Calculated properties

SevenNet-l3i5+D3(BJ) (machine-learned potential) gives ordered Hf₀.₅Zr₀.₅S₂ (P3̄m1) ((0001) biaxial strain, ε = +4.5%) (remark: without LO-TO splitting) a highest zone-center phonon frequency of 331 cm-1. PET-OMAD-S (machine-learned potential) predicts that LiCuIn2Se4 (I-4) (-2.4% biaxial strain in the (001) plane) has a lowest optical phonon at the zone centre (negative if imaginary) of 53.28 cm⁻¹. PBEsol gives CdV2O6 (Fm-3m) (at 10 GPa) (remark: doubtful: the gap is so narrow that the bands may be crossed or inverted) a computed band gap of 0.06 eV. PBE predicts that As1 Co2 Zn1 (Fm3̄m) has a density of states within about 0.2 eV of the Fermi level of 0.483 states/eV per atom, a mean Fermi velocity of 4.087 10⁵ m/s, a spin polarisation near the Fermi level of 25.32 % and a largest spin moment on one atom of 0.725 μB. LDA gives RbN2 (I4/mmm) (+0.75% biaxial strain in the (100) plane) a volume of 19.5 Å³/atom. HSE06@PBE gives a two-dimensional (2D) nanosheet of Bi1 In1 Sb4 Te9 (under an in-plane biaxial strain of +1.6%) (remark: doubtful) an ionization energy of 5.21 eV. PET-OMAD-S (machine-learned potential) predicts that ordered In₀.₅Al₀.₅ScO₃ (R3) (+1.5% biaxial (0001) strain at constant perpendicular cell length) has an energy relative to the unstrained cell of 7.085 meV/atom and a mean in-plane stress, positive in tension of 6.677 GPa. LDA gives ordered YIn₀.₅Ga₀.₅Se₃ (P6̄m2) a volume of 26.3 Å³/atom. PET-OMAD-S (machine-learned potential) predicts that AgAlB4C4 (P2/m) (+1% uniaxial strain along [001]) has a volume of 9.5 Å³/atom. EAM (force field) gives Al3 Co2 Fe1 Ni2 (I4mm) (uniaxial [100] strain of +1.6%) a volume of 12.8 Å³/atom. rev-vdW-DF2 gives ordered Sn₀.₅Ge₀.₅Se₀.₂₅Te₀.₇₅ (Pm) (uniaxial [100] strain of -2.25%) a volume of 28.7 Å³/atom. PBE predicts that O9 Pb3 Ti2 Zr1 (P4mm) (uniaxial [001] strain of +2.4%) has a volume of 14.7 Å³/atom. PBE predicts that Ag5 Cu1 Sn2 (Pmm2) has a formation energy of 0.02 eV/atom. HSE06 predicts that ordered In₀.₇₅Al₀.₂₅As₀.₇₅Sb₀.₂₅ (Pmm2) has a computed smallest direct gap of 0.804 eV. r2SCAN gives As1 Ga3 Sb2 (I4̄m2) (remark: without LO-TO splitting) a highest zone-center phonon frequency of 244 cm-1. PBEsol predicts that Ba1 Ga2 H2 (P3̄m1) (uniaxial [0001] strain of +1.5%) (remark: without LO-TO splitting) has a highest zone-center phonon frequency of 1400 cm-1. PBE+D3(BJ) gives ordered AlTe₀.₅Se₀.₅ (R3m) a lowest optical phonon at the zone centre (negative if imaginary) of 54.40 cm⁻¹. PBE+SOC predicts that C3 Ge3 Si2 (Pm) has a density of states within about 0.2 eV of the Fermi level of 0.058 states/eV per atom. PBE+D3 predicts that ordered Mg₀.₅Zn₀.₅O (R3̄m) (+2.4% biaxial (0001) strain at constant perpendicular cell length) has an energy relative to the unstrained cell of 12.82 meV/atom and a mean in-plane stress, positive in tension of 8.229 GPa. rev-vdW-DF2 predicts that CdI2-type iron(II) iodide ((0001) biaxial strain, ε = +3%) has a density of states within about 0.4 eV of the Fermi level of 1.022 states/eV per atom, a largest spin moment on one atom of 3.359 μB, an energy relative to the unstrained cell of 10.85 meV/atom and a mean in-plane stress, positive in tension of 1.802 GPa. Measurements on unstrained FeI2 (P-3m1) find an ordered moment of 3.7 μB (for Fe). MACE-MPA-0 (machine-learned potential) gives AlInC3N6 (R3c) a shear modulus (Hill average) of 43.05 GPa, a Young's modulus (Hill average) of 113.2 GPa, an elastic constant C11 of 140.0 GPa, an elastic constant C12 of 61.71 GPa, an elastic constant C13 of 55.89 GPa and an elastic constant C33 of 353.2 GPa. PBEsol predicts that ordered Sn₀.₄Ge₀.₆Se (C2/m) ((001) biaxial strain, ε = -2%) has a longest distance from Sn to its first shell of neighbours of 2.944 Å and a strain normal to the (001) plane of 1.459 %. SevenNet-0 (machine-learned potential) gives δ-tungsten mononitride (uniaxial [11̄00] strain of +0.8%) a volume of 10.4 Å³/atom. Measurements on unstrained WN (P-6m2) find a volume of 10.23 Å³/atom (diffraction). PBEsol predicts that O8 Ti3 W1 (Cmmm) has a largest spin moment on one atom of 0.062 μB.